Computed values

r²SCAN gives BaY₂O₄ (barium yttrium oxide) in Cmcm (for T = 600 K) a κ_lat (a axis) of 4.6 W/m-K, a phonon thermal conductivity along b of 2.8 W/m-K and a lattice part of the thermal conductivity along c of 3.1 W/m-K.

r²SCAN+rVV10 predicts that InPSeS3 in P1 (at 300 K) has a lattice thermal conductivity (k_L) of 3.0 W/m-K, a lattice contribution to thermal conductivity in the isotopically pure limit of 3.1 W/m-K, a lattice thermal conductivity κ_L for 100 nm grains of 1.9 W/m-K, a thermal diffusivity α (lattice only) of 2.1 mm²/s, a constant-volume volumetric heat capacity ρc_v of 1.45 MJ/(m³ K) and a C_v-weighted anharmonic phonon linewidth as % of frequency of 1.3.

r²SCAN+U gives ZnMnTeO₆ in P-31c (for T = 600 K) a lattice thermal conductivity (k_L) of 4.0 W/m-K, a lattice contribution to thermal conductivity in the isotopically pure limit of 4.0 W/m-K, a lattice thermal conductivity κ_L for 100 nm grains of 3.2 W/m-K, a thermal diffusivity α (lattice only) of 1.1 mm²/s, a constant-volume volumetric heat capacity ρc_v of 3.52 MJ/(m³ K) and a C_v-weighted anharmonic phonon linewidth as % of frequency of 3.1.

In the lab, GdVO4 (I41/amd) shows a thermal conductivity of 8.5 W/(m K) (in the basal plane, 295 K, quasi-one-dimensional flash method). r²SCAN gives GdVO4 in I41/a (at 300 K) a lattice thermal conductivity (k_L) of 6.3 W/m-K, a lattice contribution to thermal conductivity in the isotopically pure limit of 6.3 W/m-K, a lattice thermal conductivity κ_L for 100 nm grains of 4.3 W/m-K, a thermal diffusivity α (lattice only) of 2.5 mm²/s, a constant-volume volumetric heat capacity ρc_v of 2.54 MJ/(m³ K) and a C_v-weighted anharmonic phonon linewidth as % of frequency of 1.7.